First-principles data

Task: estimate the GGA-PBEsol result for TmCuPb in P63mc.
Answer: ΔHf -0.41 eV per atom

As measured, Mg2PN3 (Cmc21) has a band gap of 5.3 eV (powder, N K-edge X-ray emission and absorption spectroscopy).
Q: What does HSE give for wurtzite-derived Mg₂PN₃?
A: The computed bandgap energy is 5.11 eV.

Q: What does r²SCAN give for α-NaFeO2-type CeKS₂?
A: The mean atomic volume is 28.5 A^3/atom.

Task: estimate the r²SCAN result for Ga₂TlSc₅ in I4/mcm, no. 140.
Answer: shear modulus 51 GPa and elastic modulus (E) 125 GPa

Q: What does r²SCAN give for CuSc₃O in Cmcm, no. 63?
A: The bulk modulus is 107 GPa.

Experimentally, Zn2Mo3O8 (P63mc) has a band gap of 1.9 eV.
Task: estimate the HSE result for Zn2Mo3O8 in P63mc.
Answer: computed bandgap energy 2.92 eV

Q: What does r²SCAN give for TaZn₂N₃ in Cmc2₁, no. 36?
A: The density is 7.76 g/cm3, the ΔE vs. competing phases is -106 meV atom⁻¹ and the atomization energy per atom is 4.87 eV per atom.

Task: estimate the r²SCAN result for the (0001) surface of Hf3PbC2 in P63/mmc.
Answer: surface energy per unit area 1.50 J/m^2

Q: What does r²SCAN give for Ga₃Os in P4₂/mnm, no. 136 (spin-restricted)?
A: The density is 9.30 g/cm3 and the atomization energy per atom is 4.45 eV per atom.

Task: estimate the r2SCAN+rVV10 result for GeSeS in I2₁2₁2₁, no. 24.
Answer: bulk modulus 25 GPa

Q: What does r²SCAN give for Li2ZnSnS4 in I-4?
A: The ΔHf is -1.05 eV per atom.

Q: What does r²SCAN give for the InCaSrN(001) surface in Cmcm, no. 63?
A: The surface energy per unit area is 0.59 J/m^2.

Q: What does r²SCAN give for the AlMg₂AgS₄(110) surface in I4̄2m, no. 121?
A: The surface energy per unit area is 0.64 J/m^2.

Task: estimate the r2SCAN+rVV10 result for the (010) surface of CsBiSiS4 in P21/c (remark: perhaps lowered by a distortion).
Answer: surface energy per unit area 0.28 J/m^2

Q: What does r2SCAN+rVV10 give for Bi₂RbBr₇ in P1̄, no. 2?
A: The shear modulus is 6 GPa and the elastic modulus (E) is 16 GPa.

Q: What does r2SCAN+U+rVV10 give for NiRb₂O₂ in I4/mmm, no. 139?
A: The ΔHf is -1.24 eV per atom.